Simulation summary

We ran DFT (PBEsol) on rock salt gadolinium bismuthide and found that its a is 6.293 Å, its density is 9.761 g/cm^3, its mean distance to the closest neighbouring atom is 3.147 Å and its minimum interatomic distance is 3.147 Å. In experiments on GdBi (Fm-3m), a = 6.32 Å (rock salt).
When MnCoPtAl (space group F-43m) is calculated with r2SCAN meta-GGA, the a is 5.961 Å.
We ran r²SCAN+rVV10 on Sb-site Ir (Ir_{Sb}) in SnSb2Te4 (space group R-3m) (1 in 8) and found that its a is 4.295 Å, its c is 41.77 Å, its average bond length at the dopant site (6 nearest neighbors) is 2.726 Å and its lattice volume change on a per-atom basis is -2.450 %.
When LaCu2Sb2S2O4 (space group I4/mmm) is calculated with r²SCAN+D3(BJ), the a is 3.812 Å and the c is 23.75 Å.
When Nb-site Ta (Ta_{Nb}) (site 2 of 6) in Nb6WCN6 (space group P3m1) (16.7% Ta) is calculated with r2SCAN meta-GGA, the a is 2.945 Å, the c is 20.13 Å, the average bond length at the dopant site (6 nearest neighbors) is 2.223 Å and the lattice volume change on a per-atom basis is -0.103 %.
We ran r2SCAN meta-GGA on Ca3MnNiO6 (space group R-3c) (remark: not the ground state) and found that its a is 9.105 Å and its c is 10.49 Å. Measurements on Ca3MnNiO6 (R-3c) find a = 9.096, c = 10.567 Å (K4CdCl6 type).
We ran r2SCAN meta-GGA on Sc3Pt2Ag3 (space group P-62m) and found that its a is 7.297 Å, its c is 3.270 Å, its density is 9.344 g/cm^3, its mean distance to the closest neighbouring atom is 2.770 Å and its average nearest-neighbor distance around Sc (CN = 12) is 3.006 Å.
We ran r2SCAN meta-GGA on Mg-site Fe (Fe_{Mg}) in Ba2MgRuO6 (space group Fm-3m) (1 in 4) (remark: not the ground state) and found that its a is 8.051 Å, its average bond length at the dopant site (6 nearest neighbors) is 2.035 Å and its lattice volume change on a per-atom basis is -0.169 %.
When Cd2SnZn2Te5 (space group Cm) is calculated with HSE06 hybrid DFT, the a is 8.016 Å, the cell parameter along the b axis is 23.14 Å and the c is 4.506 Å.
We ran HSE06 hybrid DFT on Sr3GeSe4 (space group Pmn21) and found that its a is 12.34 Å, its cell parameter along the b axis is 6.226 Å and its c is 6.227 Å.
We ran DFT (PBEsol) on Pt-site vanadium in Pt2B (space group P6_3/mmc) (1 in 16) and found that its a is 2.910 Å, its c is 10.27 Å, its average bond length at the dopant site (3 nearest neighbors) is 2.378 Å and its lattice volume change on a per-atom basis is -0.034 %.
When chalcopyrite CuGaTe2 (space group I-42d) is calculated with r2SCAN meta-GGA, the a is 6.036 Å and the c is 12.00 Å. As measured, CuGaTe2 (I-42d) has a = 6.013, c = 11.92 Å (chalcopyrite).
We ran r2SCAN meta-GGA on CoGa4Al (space group I4/mcm) and found that its a is 6.274 Å and its c is 9.346 Å.
We ran r2SCAN meta-GGA on Ti2Si3 (space group Fmmm) and found that its a is 6.890 Å, its cell parameter along the b axis is 7.053 Å and its c is 12.05 Å.
When Mg14CrGa (space group P-6m2) is calculated with r2SCAN meta-GGA, the a is 6.286 Å and the c is 10.03 Å.
We ran r2SCAN meta-GGA on Cd2Hg3Zn2Te7 (space group Cm) and found that its a is 7.876 Å, its cell parameter along the b axis is 4.547 Å and its c is 26.25 Å.